DFT results

When the (100) facet of Ir2Si (space group Pnma) (film 7.9 angstroms in thickness) is calculated with LDA, the workfunction is 5.07 eV. When the (001) facet of Zn6Cu5 (space group Immm) (film 11.3 angstroms in thickness) is calculated with HSE12s, the workfunction is 4.44 eV. When the (11-20) facet of AlCu2PtSc4 (space group R-3m) (film 11.5 angstroms in thickness) is calculated with HSE06, the workfunction is 3.68 eV. We ran LDA on a (001) surface slab of Ni4Rh3 (slab thickness ca. 12 Å, Miller indices {100} in the underlying cubic lattice, Ru substitution at the outermost Rh positions) and found that its workfunction is 5.52 eV. When the (100) surface of TaNi7As2 (space group I4/mmm) (7.3 Å film) is calculated with r2SCAN, the workfunction is 4.58 eV. When the (100) facet of In3Zr (space group I4/mmm) (film 6.3 angstroms in thickness) is calculated with r2SCAN+SOC, the workfunction is 4.13 eV. We ran r2SCAN on the (11-20) facet of Mn6CN2 (space group P-31m) (film 7.1 angstroms in thickness) (remark: doubtful) and found that its workfunction is 3.48 eV. When the (100) facet of IrLaMgGe2 (space group I-4m2) (film 6.2 angstroms in thickness) is calculated with BEEF-vdW, the workfunction is 3.82 eV. When the (10-10) facet of AlZrMg (space group P-62m) (film 20.4 angstroms in thickness) is calculated with WC, the workfunction is 3.43 eV. When the (110) surface of Ni4Si (space group I4/m) (3.8 Å film) is calculated with r2SCAN+rVV10, the workfunction is 4.76 eV. We ran r2SCAN+SOC on the (100) surface of Cu8In (space group I4/mmm) (7.8 Å film) (remark: doubtful) and found that its workfunction is 4.47 eV. When a (101) surface slab of Al5Ni2PtCo2 (ca. 8 Å thick, in the ordered crystal's own setting, outermost Al sites occupied by Cu) is calculated with PBEsol, the workfunction is 4.46 eV. When the (100) facet of SnLaMg2Ge (space group I4mm) (film 6.6 angstroms in thickness) is calculated with LDA, the workfunction is 3.91 eV. When the (100) facet of Ga2PtRhCa (space group P4/nmm) (film 6.4 angstroms in thickness) is calculated with PBEsol, the workfunction is 4.14 eV. We ran r2SCAN on the (110) facet of Zn2Rh3Mo (space group P4/mmm) (film 6.0 angstroms in thickness) and found that its workfunction is 4.74 eV. We ran HSE06 on the (10-11) surface of Cu3Si2 (space group R-3m) (9.3 Å film) and found that its workfunction is 4.56 eV. When the (110) facet of Ga2AuRhSr (space group P4/nmm) (film 8.7 angstroms in thickness) is calculated with r2SCAN+D3(BJ)-ATM, the workfunction is 3.75 eV. We ran r2SCAN on the (110) surface of FeSi2 (space group P4/mmm) (11.4 Å film) and found that its workfunction is 4.92 eV. Measurements on FeSi2 (Cmce) find a work function of 4.7 eV (film, ultraviolet photoelectron spectroscopy). We ran HISS on the (100) surface of B11 TiAu (space group P4/nmm) (5.0 Å film) and found that its workfunction is 3.73 eV. When a (010) surface slab of Pt5Cr (about 12 Å thick, with gold in place of the outermost platinum) is calculated with PBEsol, the workfunction is 5.03 eV. When a (110) film of EuIn4 (about 9 Å thick, with Tl for the outermost In) is calculated with PBEsol, the workfunction is 3.56 eV. When a (010) surface slab of SnAg2Ba2 (around 13 Å in thickness, indices relative to the ordered structure's axes) is calculated with r2SCAN, the workfunction is 2.76 eV. When the (010) surface of LiSbS (space group P21/m) (6.5 Å film) is calculated with r2SCAN, the workfunction is 4.40 eV. We ran LDA on the (10-10) surface of C14 TiCr2 (space group P63/mmc) (4.2 Å film) and found that its workfunction is 3.79 eV. We ran PBEsol on the (0001) surface of AgIn12Bi6 (space group R-3) (9.2 Å film) and found that its workfunction is 3.92 eV. We ran r2SCAN on the (100) facet of InAu2Pd (space group I-4m2) (film 10.3 angstroms in thickness) and found that its workfunction is 4.65 eV. When the (110) facet of Ga2La3Ge4 (space group C2/m) (film 12.0 angstroms in thickness) is calculated with PBEsol, the workfunction is 3.60 eV. When a (110) film of MoPtPd (about 11 Å thick (on the ordered crystal's own axes), with Ag for the outermost Pd) is calculated with HSEsol, the workfunction is 5.19 eV. When the (101) facet of CuThPO (space group P4/nmm) (film 10.5 angstroms in thickness) is calculated with EV93, the workfunction is 3.51 eV. When a (010) surface slab of In2Sc3Se6 (ca. 12 Å thick, in the ordered crystal's own setting, outermost In sites occupied by Al) is calculated with PBEsol, the workfunction is 5.07 eV. We ran r2SCAN on the (010) surface of Si2CGe (space group C2/m) (3.5 Å film) and found that its workfunction is 4.81 eV. When the (110) facet of PdMnNb2 (space group P4/mmm) (film 8.1 angstroms in thickness) is calculated with HSE06, the workfunction is 4.15 eV.